Computed values

formula & space group & system & method & remark & heat of formation [eV per atom] & experiment \\
\hline
sodium hydride & Fm-3m & - & vdW-DF-cx & - & -0.2 & formation enthalpy -0.29 eV/atom (298 K, calorimetry) \\
ferric selenite & P63/m & - & BEEF-vdW & - & -0.9 & Fe2(SeO3)3 (phase not stated): formation enthalpy -1706.2 kJ/mol (298 K) \\
2H-aluminum nitride & - & - & hybrid DFT (HSE06) & - & -1.5 & formation enthalpy -318.6 kJ/mol (298 K) \\
NaAsSe2 & Pbca & - & RPBE & - & -0.5 & - \\
titanium silicon carbide MAX phase & - & - & optB88-vdW & - & -0.9 & - \\
tetragonal strontium carbide & - & - & PET-OMat (a learned potential that was trained on PBE), at its own relaxed structure and not DFT's & - & 0.0 & formation enthalpy -84.5 kJ/mol (tetragonal, 298 K) \\
K2Mo2O7 & P-1 & - & DFT (PBEsol) & - & -2.1 & - \\
chromium monosilicide & P213 & - & revPBE & - & -0.3 & formation enthalpy -15 kcal/mol (298 K) \\
Th3Si2 & P4/mbm & - & B3LYP & - & -0.6 & formation enthalpy -279.6 kJ/mol (298 K) \\
OsO4 & C2/c & - & PBE+D3 & - & -1.0 & formation enthalpy -394.1 kJ/mol, or -0.8169 eV/atom (yellow, 298 K) \\
C15 ZrV2 & Fd-3m & - & LAK & - & 0.0 & - \\
alpha-GeSe & Pnma & - & LAK & - & -0.2 & formation enthalpy -50.3 kJ/mol (298.15 K, fluorine combustion calorimetry) \\
B2 YCu & - & - & HSE06+D3 & - & -0.2 & formation enthalpy -39 kJ/mol, or -0.2 eV/atom \\
B2 RhGa & - & - & r2SCAN+D4 & - & -0.8 & formation enthalpy -146.4 kJ/mol, or -0.7587 eV/atom (powder, high-temperature direct synthesis calorimetry) \\
MnP-type platinum silicide & - & using the r²SCAN-relaxed structure & RPA & - & -0.6 & formation enthalpy -120 kJ/mol (298.15 K) \\
cesium tin iodide & Pnma & - & r2SCAN+rVV10 & it relaxed far from the starting structure & -1.1 & - \\